First-principles data

## Cr₂VO₆ (#4)
r2SCAN+U+rVV10 results
enthalpy of formation: -2.25 eV/atom

## Li₂HfS₃ (#12)
DFT (PBE) results
enthalpy of formation: -1.53 eV/atom

## EuCdSi (#186)
DFT (r2SCAN) results
enthalpy of formation: -0.46 eV/atom

## GeO₂ (germanium oxide) (#63)
hybrid DFT (HSE06) results
enthalpy of formation: -1.55 eV/atom
lab value: GeO2 (phase not stated): formation enthalpy -558 kJ/mol (298 K)

## NbSI (#216)
r2SCAN+rVV10 results
enthalpy of formation: -1.04 eV/atom

## Cu₅Be₃Zn₂ (#123)
DFT (r2SCAN) results
enthalpy of formation: -0.11 eV/atom

## AlSbO₃ (#160)
r2SCAN+rVV10 results
enthalpy of formation: -2.30 eV/atom

## NiAs-type manganese(II) selenide
hybrid DFT (HSE06) results
enthalpy of formation: -1.05 eV/atom
lab value: MnSe (Fm-3m): formation enthalpy -178 kJ/mol, or -0.922 eV/atom

## Pt2CuAl (I4/mmm)
DFT (r2SCAN) results
enthalpy of formation: -0.76 eV/atom

## BiMnRuO6 (P-31c)
DFT (r2SCAN) results
enthalpy of formation: -1.50 eV/atom

## 4H-SnS2 (P63mc)
rev-vdW-DF2 results
enthalpy of formation: -0.44 eV/atom
lab value: SnS2 (CdI2 type, P-3m1): formation enthalpy -148 kJ/mol

## Sm2Zn7As7 (R3m)
DFT (r2SCAN) results
enthalpy of formation: -0.59 eV/atom

## MnScZrF₉ (#156)
DFT (r2SCAN) results
enthalpy of formation: -3.81 eV/atom

## Cs2AgCl3 (P63/mmc)
r2SCAN+rVV10 results
enthalpy of formation: -1.68 eV/atom

## NaYb₄O₄F (#87)
DFT (r2SCAN) results
enthalpy of formation: -3.03 eV/atom

## NaTiSb (P4/nmm)
DFT (r2SCAN) results
enthalpy of formation: -0.53 eV/atom

## CaFe₄O₆ (#63)
r2SCAN+U results
enthalpy of formation: -1.90 eV/atom

## Cs₂Li₃I₅ (#71)
r2SCAN+rVV10 results
enthalpy of formation: -1.47 eV/atom

## Na₂Mn₂As₂O₇(AsO₄) (#5)
r2SCAN+U results
enthalpy of formation: -1.73 eV/atom

## SrMn₂O₄ (#40)
r2SCAN+rVV10 results
enthalpy of formation: -2.46 eV/atom

## NaGdTiGeO₆ (#4)
r2SCAN+U results
enthalpy of formation: -2.89 eV/atom

## CrTaSiO₆ (#102)
r2SCAN+U results
enthalpy of formation: -2.88 eV/atom

## Mn₃B (#182)
DFT (r2SCAN) results
enthalpy of formation: 0.02 eV/atom

## double perovskite cesium sodium lanthanum chloride
DFT (r2SCAN) results
enthalpy of formation: -2.47 eV/atom
lab value: formation enthalpy -2391 kJ/mol (ideal cryolite (elpasolite), cubic, single crystal, 298 K, solution calorimetry with thermochemical cycle)

## GdCrC₂ (#38)
DFT (r2SCAN) results
enthalpy of formation: -0.21 eV/atom

## Si₂O₃Br₂ (#80)
DFT (r2SCAN) results
enthalpy of formation: -2.23 eV/atom

## Ca₂Y₂ZnN₄ (#139)
r2SCAN+rVV10 results
enthalpy of formation: -1.39 eV/atom

## Sr₂NbMoO₆ (#123)
DFT (r2SCAN) results
enthalpy of formation: -2.90 eV/atom

## Tl2Ca8O9 (R-3m)
DFT (r2SCAN) results
enthalpy of formation: -2.79 eV/atom

## Na₂CuCl₄ (#12)
DFT (r2SCAN) results
enthalpy of formation: -1.51 eV/atom

## Eu2Sn (P63/mmc)
r2SCAN+rVV10 results
enthalpy of formation: -0.78 eV/atom

## RaBaPo₂ (#38)
DFT (r2SCAN) results
enthalpy of formation: -1.72 eV/atom